- monoclinic LaTaO<sub>4</sub>: DFT-r2SCAN ε<sub>inf</sub> 4.73, frequency of the lowest-lying optic mode at the zone centre 31 cm⁻¹, highest Γ-point phonon frequency including LO–TO splitting 866 cm⁻¹, mean polar phonon frequency 87 cm⁻¹; vs experiment: electronic permittivity 4.63 (monoclinic P21/c, ceramic, 300 K, infrared reflectivity fit)
- ScTaC<sub>2</sub> in P4/mmm: DFT-r2SCAN cell volume per atom 11.5 Å³ per atom
- rock-salt SrTe: r2SCAN+rVV10 cell volume per atom 37.0 Å³ per atom
- BeS2 in Pa-3: DFT-r2SCAN calculated E<sub>g</sub>^dir 1.87 eV
- CeIrPt4Si in P4/mmm: DFT-r2SCAN volumetric mass density 16.30 g/cm³, energy relative to competing phases 81 meV per atom, cohesive energy of the solid 6.33 eV atom⁻¹, DOS at E<sub>F</sub> 0.35 per eV per atom
- GaSn<sub>2</sub>I<sub>5</sub> in I4/mcm: DFT-HSE06 calculated electronic band gap 1.89 eV
- LiSmCu2P2 in P-3m1: DFT-r2SCAN heat of formation -0.91 eV atom⁻¹
- La2Ir2GeAs in Imm2: DFT-r2SCAN volumetric mass density 10.01 g/cm³, cohesive energy of the solid 5.86 eV atom⁻¹, DOS at E<sub>F</sub> 0.684 per eV per atom
- K4BaV2S8 in Ibam: r2SCAN+rVV10 heat of formation -1.50 eV atom⁻¹
- RaGaReN4 in I-4: DFT-HSE06 calculated electronic band gap 3.15 eV
- Zr3Mo3As2P in P-62m: DFT-PBE volumetric mass density 8.15 g/cm³, energy relative to competing phases -6 meV per atom, cohesive energy of the solid 6.08 eV atom⁻¹, DOS at E<sub>F</sub> 0.41 per eV per atom
- Mo<sub>2</sub>FeB<sub>2</sub> in P4/mbm: DFT-r2SCAN cell volume per atom 10.5 Å³ per atom; vs experiment: volume 10.60 Å³/atom (diffraction)